[DFT-PBEsol] ZnO (Cmc21): bulk modulus = 145 GPa; vs lab value: ZnO (zincite, P63mc): bulk modulus = 139.4 GPa (polycrystal, 298 K, adiabatic, 99% dense, ultrasonic interferometry)
[DFT-PBEsol] BN (F-43m), -0.5% biaxial strain in the (001) plane: bulk modulus = 397 GPa; vs lab value: unstrained BN (cubic, F-43m): bulk modulus = 369 GPa
[DFT-PBEsol] tetragonal RuRhNiAl3 (P4mm): bulk modulus = 199 GPa
[DFT-r2SCAN] trigonal Hf2TaC3 (P-3m1): bulk modulus = 277 GPa
[PET-OMAD-S (machine-learned potential)] cubic TiCuIrAl (F-43m): bulk modulus = 179 GPa
[DFT-PBE] trigonal NaLi5Sb2 (P3m1): bulk modulus = 26 GPa
[PET-OMat-S (machine-learned potential)] tetragonal Ti2NbCN2 (I4/mmm): bulk modulus = 271 GPa
[PET-OMAD-S (machine-learned potential)] B1 LiF: bulk modulus = 86 GPa; vs lab value: bulk modulus = 67.1 GPa (NaCl structure, 298 K, adiabatic)
[DFT-PBEsol] tetragonal TaIrCo2 (P4/mmm): bulk modulus = 298 GPa
[PET-OMAD-S (machine-learned potential)] orthorhombic YScB4 (Pmmm): bulk modulus = 165 GPa
[DFT-PBEsol] tetragonal CaNi2Si2 (I4/mmm): bulk modulus = 115 GPa
[DFT-PBE] NaCl-type CsBr: bulk modulus = 10 GPa; vs lab value: CsBr (Pm-3m): bulk modulus = 15.92 GPa
[optB88-vdW] Na (Im-3m): bulk modulus = 10 GPa; vs lab value: bulk modulus = 6.8 GPa (experimental value quoted from Kittel's table)
[DFT-PBEsol] antifluorite Li2S (Fm-3m), biaxial ε_∥ = -2.4%, (111) plane: bulk modulus = 48 GPa; vs lab value: unstrained Li2S (Fm-3m): bulk modulus = 52 GPa
[PET-OMAD-S (machine-learned potential)] cubic La4SbP3 (Pm-3m): bulk modulus = 76 GPa
[PET-MAD-S 1.6 (machine-learned potential)] VNb2CN2 (I4/mmm): bulk modulus = 254 GPa
[DFT-PBEsol] tetragonal NiCuIn (I4mm): bulk modulus = 141 GPa
[DFT-r2SCAN] TiMo2 (P-3m1): bulk modulus = 208 GPa
[DFT-PBEsol] Na3As-type Li3P, biaxial ε_∥ = +0.5%, (11-20) plane: bulk modulus = 40 GPa; vs lab value: Li3P (hexagonal Na3As-type, P63/mmc): bulk modulus = 30 GPa (powder, 300 K, XRD pressure-volume data)
[DFT-PBEsol] tetragonal LaSnPb2 (P4/mmm): bulk modulus = 57 GPa
[DFT-PBEsol] AlSb (F-43m): bulk modulus = 54 GPa; vs lab value: bulk modulus = 57 GPa (zincblende, EDXD)
[PET-OMAD-S (machine-learned potential)] tetragonal GaAl2SbAs2 (I-4m2): bulk modulus = 59 GPa
[DFT-PBEsol] tetragonal GaAlP2 (P-4m2), biaxial ε_∥ = +2%, (001) plane: bulk modulus = 79 GPa
[DFT-PBEsol] cubic Nb (Im-3m): bulk modulus = 183 GPa; vs lab value: bulk modulus = 170.2 GPa (300 K)